Calculated properties

According to r2SCANh, CsZrTiNbO7 (P-1) has an atomic volume of 16.6 Å^3/atom.
According to r2SCAN, vaterite-type YbBO3 (C2/c) has an atomic volume of 10.5 Å^3/atom. Measurements on YbBO3 (P63/mcm) find a volume of 10.53 Å³/atom (diffraction).
At the r2SCAN+U level, triclinic Hf3V4O16 (P-1) (NSP calculation) shows an atomic volume of 11.1 Å^3/atom.
At the HSE06 level, SnGe3O8 (Cmmm) shows an atomic volume of 9.9 Å^3/atom.
At the r2SCAN+rVV10 level, monoclinic Mg2GaWO(OH)5Se2 (Pm) shows an atomic volume of 10.7 Å^3/atom.
According to r2SCAN, Fe3Co4Ga (Im-3m) has an atomic volume of 11.4 Å^3/atom.
At the r2SCAN level, monoclinic Cd2ZnI6 (P2_1/c) shows an atomic volume of 38.8 Å^3/atom.
At the r2SCAN+rVV10 level, orthorhombic LiGaSb4 (F222) shows an atomic volume of 28.6 Å^3/atom.
At the r2SCAN+rVV10 level, rhombohedral AlSi2P (R3m) shows an atomic volume of 20.4 Å^3/atom.
According to HSE06, monoclinic Tl2Cd2O3 (P2_1/c) has an atomic volume of 19.0 Å^3/atom.
According to r2SCAN, orthorhombic KNaPtO2 (Pmmn) has an atomic volume of 15.5 Å^3/atom.
At the r2SCAN level, tetragonal Ru2ZrSb (I4/mmm) shows an atomic volume of 16.8 Å^3/atom.
At the r2SCAN level, cubic LiMgPt6 (Fm-3m) shows an atomic volume of 14.8 Å^3/atom.
According to PBEsol, alpha-NdB3O6 has an atomic volume of 10.1 Å^3/atom. In the lab, NdB3O6 (C2/c) shows a volume of 10.18 Å³/atom (diffraction).
According to r2SCAN+rVV10, orthorhombic K2Te2 (Pbam) has an atomic volume of 34.7 Å^3/atom. Experimentally, K2Te2 (P63/mmc) has a volume of 42.70 Å³/atom (diffraction).
At the r2SCAN+rVV10 level, triclinic PdPt3Th2Se8 (P-1) shows an atomic volume of 22.8 Å^3/atom.